Compound, Space group, Case, Functional, Result, experimental value
fluorite-type PtAl2, -, -, SCAN, formation energy -1.2 eV/atom, formation enthalpy -252 kJ/mol (quoted from the de Boer and Pretorius compilations)
Xe, P63/mmc, external pressure of 4 GPa, optB88-vdW, volume 42 Å³/atom, -